MACE-MPA-0 (machine-learned potential) predicts that tetragonal Ca4AsS2Cl [I4/mmm] has a formation energy per atom of -1.93 eV per atom. DFT (LDA) predicts that cubic Ca2C [Fm-3m] has a formation energy per atom of 0.41 eV per atom. As measured, HfPt3 (P63/mmc) has a volume of 15.83 Å³/atom (diffraction). MS-PBEl gives L12 HfPt3 [Pm-3m] a volume per atom of 15.7 Å3/atom. DFT-HSE06 predicts that CdHg5Te6 [P3m1] (-1.6% uniaxial strain along [0001]) has a total energy per atom referenced to zero strain of 1.483 meV/atom and a uniaxial stress (tension positive) of -0.864 GPa.